DFT results

| Crystal | Symmetry | Method | Volume [Å³ per atom] | experiment |
|---|---|---|---|---|
| aluminum metaphosphate | I-42d | r²SCAN+rVV10 | 16 | AlP3O9 (P21/c): volume 13.98 Å³/atom (296 K, diffraction) |
| Br2Ca2S | P63/mmc | r²SCAN+rVV10 | 28 | - |
| Fe3MgO6 | R3 | r²SCAN+U | 10 | - |
| BaPtAl4Si2 | P4/mmm | PBE | 19 | - |
| GaTeCl | P3m1 | r²SCAN+rVV10 | 31 | GaTeCl (Pnnm): volume 28.80 Å³/atom (diffraction) |
| AlLa3MgO8Sr | Amm2 | r2SCAN | 13 | - |
| Fe3MnP2Zr | Pmn21 | r2SCAN | 13 | - |
| RbCuSe | P63/mmc | HSE06 | 27 | - |
| nantokite (copper(I) chloride) | - | r²SCAN+rVV10 | 19 | volume 19.90 Å³/atom (diffraction) |
| BaZnSn2Se6 | P1 | HSEsol | 28 | - |
| tantalum pentabromide | C2/m | r²SCAN+rVV10 | 31 | - |
| potassium manganese chloride | Pnma | r²SCAN+U+rVV10 | 24 | - |
| layered perovskite potassium tetrafluoromanganate(II) | - | r²SCAN+U+rVV10 | 16 | - |
| F2MoNaO | C2/c | r2SCAN | 13 | - |
| chlorine nitrate | Pc | rev-vdW-DF2 | 18 | - |
| Pm2O3 | C2/m | PBEsol | 15 | - |